compound & space group & case & experiment & theory & remark & result \\
\hline
lanthanum oxide iodide & P4/nmm & - & volume = 26.12 Å³/atom (diffraction) & BEEF-vdW & - & V/N 28.7 A^3/atom \\
HfZrTiO6 & P3m1 & - & - & SevenNet-0 (machine-learned potential) & doubtful: it includes the strain energy of another functional's geometry & heat of formation -3.07 eV per atom \\
Zn$_2$Cd$_3$Se$_3$STe & Cm & under uniaxial strain of +1% in the [010] direction & - & rev-vdW-DF2 & - & V/N 27.5 A^3/atom \\
Ba2ScO3Cl & P4/nmm & - & - & r2SCAN+D3(BJ)-ATM & - & total (electronic + ionic) dielectric constant 15.7 \\
Zn$_3$BeSeS$_3$ & Pmm2 & - & - & PET-MAD-S 1.6+D3(BJ) (machine-learned potential) & - & V/N 18.6 A^3/atom \\
Al$_2$Ga$_3$N$_4$As & R3m & - & - & TPSS & doubtful & DOS within ~0.2 eV of E$_F$ 0.134 states/eV per atom \\
Au$_3$Rb$_2$KCs$_3$Br$_3$ & Cm & - & - & r2SCAN & - & V/N 44.2 A^3/atom \\
Cu$_2$ZnBaP$_2$ & P$\bar{3}$m1 & - & - & PET-OMat-S (machine-learned potential) & - & lowest optical phonon frequency at Γ (imaginary shown as negative) 39.41 cm^-1 \\
Au$_2$Be & I4/mmm & - & - & PBEsol & - & resistivity–mean free path product in the basal plane 8.615 10⁻¹⁶ Ω m²; (ρλ)_c 8.389 10⁻¹⁶ Ω m² \\
Ir5LiAl4 & P4/mmm & on the lattice of Ir5ZnAl4 & - & LDA & - & DOS within ~0.2 eV of E$_F$ 0.291 states/eV per atom \\
Ge5S2Se3 & I4/mmm & - & - & vdW-DF2 & - & V/N 24.9 A^3/atom \\
HfSi$_2$GeO$_8$ & Cmm2 & - & - & PBEsol & - & calculated direct band gap 2.629 eV \\